First-principles data

compound	space group	system	functional	remark	result	experiment
δ-MoN	P6_3mc, hexagonal	-1.5% (0001) biaxial strain	GGA-PBE	-	lattice parameter along the a axis 5.667 Å; c-axis lattice parameter 5.712 Å; ρ 9.195 g/cc; average nearest-neighbour interatomic distance 2.142 Å; shortest bond length from N to its first coordination sphere 2.124 Å; first-shell N bond distance (max.) 2.220 Å	unstrained MoN (hexagonal): density 9.18 g/cm³ (theoretical (full) density); unstrained MoN (hexagonal, N superlattice, P63mc): a = 5.725, c = 5.608 Å
ordered AlP0.5As0.5	Cm, monoclinic	-	PBE+D3(BJ)	-	V/N 21.5 A^3/atom	-
ZnCd2S2Se	Imm2, orthorhombic	-1.6% (010) biaxial strain	PET-OMAD-S (machine-learned potential)	-	strain energy per atom 3.733 meV atom⁻¹; direction-averaged in-plane stress σip (positive for tension) -1.540 GPa	-
CuNiTi	I4mm, tetragonal	under uniaxial strain of +1% in the [110] direction	LDA	-	average transverse strain -0.212 %	-
ordered W0.5Mo0.5SSe	-	two-dimensional structure, strained +1.6% along both in-plane axes	PBE+rVV10L	-	calculated Eg^dir 1.444 eV	-
AlNbTiC	P-3m1, trigonal	under uniaxial strain of -4.5% in the [0001] direction	r²SCAN	-	DOS near EF (about ±0.4 eV) 0.349 states/eV per atom; strain energy per atom 23.63 meV atom⁻¹; tension-positive uniaxial stress -11.58 GPa	-
ordered Sc0.25Ga0.75N	Pm-3m, cubic	+1% (110) biaxial strain	GGA-PBEsol	-	strain energy per atom 2.778 meV atom⁻¹; direction-averaged in-plane stress σip (positive for tension) 4.628 GPa	-
Cd4SbB3O10	Cm, monoclinic	-3% (010) biaxial strain	GGA-PBE	-	effective mass of electrons 1.00 m_e	-
hexagonal diamond Si	-	+1% (10-10) biaxial strain	HSE06@PBE	-	calculated electronic band gap 0.88 eV	unstrained Si (4-layer polytype, P63/mmc): band gap 1.2 eV (optical transmission)
NiCo2IrSi8	R3m, rhombohedral	-	PET-OMat-S (machine-learned potential)	-	elastic stiffness constant C44 50.42 GPa	-
ordered Ba0.5Sr0.5Hf0.5Zr0.5O3	P4/nmm, tetragonal	-	SevenNet-l3i5 (machine-learned potential)	-	relative energy vs. F-43m ordering 1.911 meV atom⁻¹	-
8H-ZnS	-	under uniaxial strain of -1% in the [0001] direction	r²SCAN	-	lattice parameter along the a axis 3.817 Å; c-axis lattice parameter 24.65 Å; ρ 4.161 g/cc; average nearest-neighbour interatomic distance 2.324 Å; shortest bond length from Zn to its first coordination sphere 2.323 Å; first-shell Zn bond distance (max.) 2.332 Å	unstrained ZnS (8H, P63mc): a = 3.82, c = 24.96 Å; unstrained ZnS (wurtzite, P63mc): density 4.088 g/cm³
Cu4Nb2TiTa	P4mm, tetragonal	-	TPSS	-	DOS near EF (about ±0.2 eV) 0.769 states/eV per atom	-
ordered CdSe0.5S0.5	P-4m2, tetragonal	+0.75% (001) biaxial strain	Stillinger-Weber (force field)	-	V/N 26.5 A^3/atom	-
Ni3CoSi4	Pm, monoclinic	under uniaxial strain of +1% in the [010] direction	GFN1-xTB (tight binding)	doubtful: it relaxed to a cell whose proportions differ from the given one's by over 8%	V/N 13.3 A^3/atom	-
NbGaS4	P-6m2, hexagonal	-	PBE+D3(BJ)	-	V/N 18.3 A^3/atom	-